First-principles data

Ag4Au4Al (space group Cm) | HSE12 | calculated band gap 0.00 eV
VMnFeGa (110) (space group F-43m, No. 216), d_slab = 4.0 Å | PBEsol+DMFT | calculated band gap 0.00 eV
ordered CsUHf0.5Ti0.5Te5 (space group P2/m, No. 10) | MVS | calculated band gap 0.00 eV
Sr2PtZn (100) (space group P21/m, No. 11), d_slab = 17.3 Å | hybrid DFT (HSE06) | calculated band gap 0.00 eV
Nb3Se4 (space group P63/m) | vdW-DF-C09 | calculated band gap 0.00 eV; vs observed: band gap = 0 eV (Nb3Te4 type, a metal, no gap)
Ag8Al (001) (space group I4/mmm, No. 139), d_slab = 6.1 Å | HISS | calculated band gap 0.00 eV
MnP-type FeAs (space group Pnma), (001) surface, 8.9 Å film | HSEsol (remark: not the ground state) | calculated band gap 0.00 eV; vs observed: bulk FeAs (Pnma): band gap = 0 eV (metallic, no gap)
MnNi2Zn (100) (space group I4/mmm, No. 139), d_slab = 5.6 Å | HSE12s | calculated band gap 0.00 eV
TaSi (space group Pnma, No. 62) | DFT (PBEsol) | calculated band gap 0.00 eV
double perovskite CaHe2ZrF6 (110), d_slab = 9.0 Å | HSE12 | calculated band gap 7.88 eV
Ta10Nb2Ru3 (space group Cm) | hybrid DFT (HSE06) | calculated band gap 0.00 eV
TlCrVI6 (space group P312, No. 149) | DFT (PBEsol) (remark: doubtful: the gap is so narrow that the bands may be crossed or inverted) | calculated band gap 0.12 eV